When KAuPSe3 (C2/m) is calculated with HSE, the a-axis length is 12.50 Å, the unit cell dimension b is 7.383 Å, the cell parameter along the c axis is 8.169 Å, the density is 4.866 g cm⁻³, the average nearest-neighbor distance ⟨dNN⟩ is 2.435 Å and the β angle of the conventional unit cell is 114.1 degrees. Experiment gives KAuPSe3 (C2/m) a = 12.289, b = 7.21, c = 8.107 Å (single crystal, 298 K, single-crystal X-ray diffraction, on the paper's own axes).
When AgLi2InF6 (R3) is calculated with r²SCAN (remark: doubtful), the hole effective mass (harmonic mean over directions) is 6.360 m_0.
When Cu₄Ag₃Co (Pmm2) is calculated with GGA-PBEsol, the density is 9.934 g cm⁻³, the average nearest-neighbor distance ⟨dNN⟩ is 2.595 Å, the a-axis length is 3.727 Å, the unit cell dimension b is 3.805 Å, the cell parameter along the c axis is 7.505 Å and the mean distance d_avg of the 12 nearest atoms from the Co site is 2.649 Å.
We ran mBJ on AlKSiO₄ (I4̄) (under biaxial strain of -1.5% in the (001) plane) and found that its calculated lowest direct band-gap energy E_dir is 7.923 eV.
When YbSbO₄ (I4₁/amd) is calculated with PET-OMat-S (machine-learned potential), the C44 is 51.40 GPa, the Poisson's ratio νH in the Hill approximation is 0.342, the polycrystalline longitudinal elastic wave velocity vl is 5.307 km/s, the isotropic aggregate VS is 2.603 km/s and the Debye temperature from elastic wave velocities is 357.1 K.
We ran PET-OMat-S (machine-learned potential) on VLaGeN (P4/nmm) (remark: without LO-TO splitting) and found that its highest phonon wavenumber at q = 0 (without LO–TO splitting) is 601 1/cm.
When TiMoTaSe6 (P3m1) is calculated with rVV10, the bulk elastic modulus is 43 GPa.
We ran HSE on SnZn₂As₃ (Cm) and found that its mean density of states in a window of roughly ±0.2 eV centred on EF is 0.359 states/eV per atom.